Calculated properties

formula; symmetry; measured; method; remark; volume [Å3/atom]
cubic K2NiF6; #225; -; DFT (PBEsol); -; 15
rhombohedral FePtSi4; #166; -; PET-OMat-S (machine-learned potential); -; 14
NaCuO2; C2/m; volume 11.44 Å³/atom (diffraction); SevenNet-l3i5 (machine-learned potential); -; 12
monoclinic ordered SnS1.5Se0.5; #12; -; PBE+D3(BJ); -; 23
monoclinic ordered Sn0.375Ge0.625S0.5Se0.5; #6; -; r²SCAN+rVV10; -; 24
hexagonal Laves phase YOs2; -; -; MACE-MPA-0 (machine-learned potential); -; 18
Na2LiTlTe3; P4/mmm; -; MACE-MPA-0 (machine-learned potential); -; 35
orthorhombic ordered HfNi4As0.5P1.5; #38; -; r2SCAN meta-GGA; -; 12
rhombohedral ordered GeSe0.25S0.75; #160; -; rVV10; -; 23
orthorhombic TaWSi4; #22; -; PET-MAD-S 1.6 (machine-learned potential); -; 14
trigonal TiSnSi2O8; #143; -; DFT (PBEsol); -; 19
cubic Co3Au; #221; -; DFT (PBEsol); -; 12
trigonal ordered Sn0.25Si0.25Ge0.5; #156; -; GFN1-xTB (tight binding); -; 25
t-ZrO2; -; volume 11.16 Å³/atom (diffraction); MACE-MPA-0+D3(BJ) (machine-learned potential); -; 12
hexagonal ZrN; #194; ZrN (Fm-3m): volume 11.99 Å³/atom (diffraction); PET-OMAD-S (machine-learned potential); -; 12
monoclinic ordered BaHf0.5Zr0.5S3; #14; -; PET-OMAD-S (machine-learned potential); -; 24
rhombohedral Mn2Fe3Co3; #166; -; PET-OMat-S (machine-learned potential); -; 11
Sn2SiGe5; P-42m; -; DFT (PBE); -; 26
ScInN2; Pmmn; -; SevenNet-0 (machine-learned potential); -; 12
monoclinic ordered W0.5Mo0.5STe; #6; -; PBE+D3(BJ); -; 21
orthorhombic PtPdGe2; #31; -; DFT (PBEsol); -; 16
rhombohedral LiMoC2; #166; -; PET-OMAD-S (machine-learned potential); -; 10
orthorhombic Ta2VNbO10; #38; -; PET-OMat-S (machine-learned potential); -; 17
chalcopyrite CdGeAs2; -; -; DFT (PBE); -; 26
monoclinic ZrMoO5; #6; -; DFT (PBEsol); -; 14
cubic YP; #225; volume 22.69 Å³/atom (diffraction); r2SCAN meta-GGA; -; 23
rock-salt ScN; Fm-3m; volume 11.46 Å³/atom (diffraction); DFT (PBEsol); -; 11
monoclinic YSc2Al3N6; #8; -; MACE-MPA-0 (machine-learned potential); -; 11
LuAlGa2O6; Cm; -; MACE-MPA-0 (machine-learned potential); doubtful; 12
orthorhombic PtPdSi2; #26; -; DFT-LDA; -; 14
monoclinic InSe; C2/m; -; PET-OMAD-S+D3(BJ) (machine-learned potential); doubtful: it relaxed to a cell whose proportions differ from the given one's by over 8%; 24
scheelite-type PbWO4; -; volume 15.28 Å³/atom (diffraction); DFT (PBE); -; 16